Computed values

* ordered WSe$_{1.5}$S$_{0.5}$ (Cm, #8), atomically thin sheet, thickness of 2 layers: HSE (remark: doubtful) ionization energy 5.7 eV
* Hf$_4$C$_3$N (Pm$\bar{3}$m, #221), point defect Ti$_{\mathrm{Hf}}$ (next to 6 C), 1 out of 16: GGA-PBE substitution energy 0.4 eV
* SrNb$_3$C$_6$ (R3m, #160): GGA-PBE volume 13 Å³/atom
* MgZn$_2$S$_3$ (Cm, #8): LDA lattice constant a 6.592 Å, lattice constant b 11.43 Å, lattice constant c 6.606 Å, density 3.557 g/cm³, mean distance to the nearest neighbour 2.307 Å, β of the conventional cell 109.4 °
* SnGe$_4$STe$_4$(010) surface (Cm, #8), 4.2 Å thin film: GGA-PBE mean distance to the nearest neighbour 2.706 Å, distance between the film's outermost nuclei 2.338 Å, shortest distance between two atoms 2.415 Å
* WCr$_2$Si$_6$(001) surface (C222, #21), 6.4 Å thin film: GGA-PBEsol (remark: doubtful) mean distance to the nearest neighbour 2.460 Å, distance between the film's outermost nuclei 4.479 Å, shortest distance between two atoms 2.350 Å
* Ga$_5$AlN$_6$(10$\bar{1}$0) surface (P31m, #157), 4.8 Å thin film: PBEsol+D3(BJ) electron affinity 4.1 eV
* Ga5P2As2Sb (Imm2): GGA-PBEsol volume 23 Å³/atom
* titanium orthosilicate(100) surface (Cmmm, #65), 6.2 Å thin film: GGA-PBEsol ionization energy 7.8 eV
* WGeSi (Cm, #8), point defect Sb$_{\mathrm{Ge}}$ (site 3 of 5), dopant: Sb, 6.67%: optB88-vdW density of states within about 0.4 eV of the Fermi level 0.198 states/eV per atom
* Au$_3$SbS$_3$ (R3c, #161): SevenNet-l3i5 (machine-learned potential) volume 24 Å³/atom
* Zr$_3$GeO$_8$ (I$\bar{4}$2m, #121): GGA-PBE volume 11 Å³/atom; vs experiment: volume = 10.91 Å³/atom (diffraction)
* TiRhCoAl (P4mm, #99), neutral point defect V$_{\mathrm{Al}}$, 32-atom simulation cell, with respect to the elemental phases: GGA-PBEsol formation energy 2.4 eV
* PbGe$_2$SeTe$_2$ (P3m1, #156), neutral point defect Ge$_{\mathrm{Pb}}$, 24-atom simulation cell, with respect to the elemental phases: rev-vdW-DF2 formation energy 0.5 eV
* ordered Sn$_{0.125}$Ge$_{0.625}$Si$_{0.25}$ (P3m1, #156), point defect P$_{\mathrm{Si}}$ (site 2 of 2), 1 out of 8: LDA substitution energy 0.3 eV
* Na2PS3 (C2/m), (110) surface, 16.7 Å film: LAK (remark: doubtful: it includes the strain energy of another functional's geometry) surface energy 0.2 J/m2
* ordered Sc$_{0.5}$In$_{0.5}$N (Pmmn, #59): GGA-PBEsol lowest optical phonon at the zone centre (negative if imaginary) 113.2 cm⁻¹
* InAlAsP (P3m1, #156), neutral point defect P$_{\mathrm{i}}$, 36 atoms per supercell: r²SCAN net spin moment of the cell 1.001 μB, largest spin moment on one atom 0.218 μB
* Fe$_3$CoPtNi (P4mm, #99): GGA-PBEsol density of states within about 0.4 eV of the Fermi level 0.964 states/eV per atom, spin polarisation near the Fermi level -51.91 %, largest spin moment on one atom 2.758 μB
* DyCoSi (Pnma), (100) surface, 3.5 Å film: GGA-PBE net magnetic moment 1.7 μB/atom
* mercuric telluride(100) surface (I$\bar{4}$m2, #119), 14.7 Å thin film: r2SCAN+rVV10 (remark: doubtful: it includes the strain energy of another functional's geometry) surface energy 0.2 J/m2
* zinc germanium dinitride(10$\bar{1}$0) surface (R$\bar{3}$m, #166), 4.3 Å thin film: r²SCAN mean distance to the nearest neighbour 1.929 Å, distance between the film's outermost nuclei 4.911 Å, shortest distance between two atoms 1.870 Å
* romarchite (stannous oxide), neutral point defect Sn$_{\mathrm{i}}$, 32-atom cell, O-rich growth conditions: rev-vdW-DF2 formation energy 6.9 eV
* ordered Cs$_{0.5}$K$_{0.5}$F (P4/mmm, #123): r²SCAN (remark: doubtful) hole mass (harmonic mean over directions) 1.597 m_e
* SnGeS2Se2 (Pm), sheet, 2 layers: PBE+D3(BJ) (remark: doubtful) ionization energy 6.1 eV
* WSiC2 (P63mc), Ga substituting for Si, 25% Ga: GGA-PBE lattice constant a 3.153 Å
* In9Ga3Se6TeS5 (P31m): PET-OMat-S (machine-learned potential) (remark: doubtful: it includes the strain energy of another functional's geometry) energy of mixing from In3GaSe2S2 and In3GaSe2Te2 in the P3m1 structure -1.017 meV/atom
* ordered In$_{0.75}$Ga$_{0.25}$Se (Cm, #8): PBEsol+D3 (remark: doubtful: it includes the strain energy of another functional's geometry) formation energy -0.5 eV/atom
* ordered In$_{0.5}$Al$_{0.5}$N(110) surface (I$\bar{4}$2d, #122), 9.9 Å thin film: BLYP (remark: doubtful: it includes the strain energy of another functional's geometry) surface energy 1.6 J/m2
* Al2AsSb (Cm), (010) surface, 10.6 Å film: LDA (remark: doubtful: it includes the strain energy of another functional's geometry) surface energy 0.7 J/m2
* IrCoCu₂Al₄ intermetallic (Cmm2), Fe on the Co site (Fe_Co), 1 out of 4: vdW-DF-C09 (remark: doubtful: it includes the strain energy of another functional's geometry) substitution energy 0.4 eV
* Cu2TlS2 (I4/mmm): WC calculated band gap 0.0 eV